{"formula": "orthorhombic perovskite silver metaniobate", "sg": "Pbcm, #57", "xc": "HSEsol", "computed band gap E_g [eV]": 3.1, "experiment": "band gap = 2.8 eV (polycrystal, UV-vis absorption)"}